When K2TaCl6 (Fm-3m) is measured, the volume is 27.72 Å³/atom (293 K, diffraction). When K2TaCl6 in I4/mmm is calculated with r²SCAN+rVV10, the volume is 26 Å³/atom. We ran r²SCAN+rVV10 on As₂Bi₂Sr in R-3m and found that its volume is 30 Å³/atom. When Fe₄NiRh₅ in P4/mmm is calculated with r²SCAN, the volume is 13 Å³/atom. When C14H17NO in P-1 is calculated with r²SCAN+rVV10, the volume is 8 Å³/atom.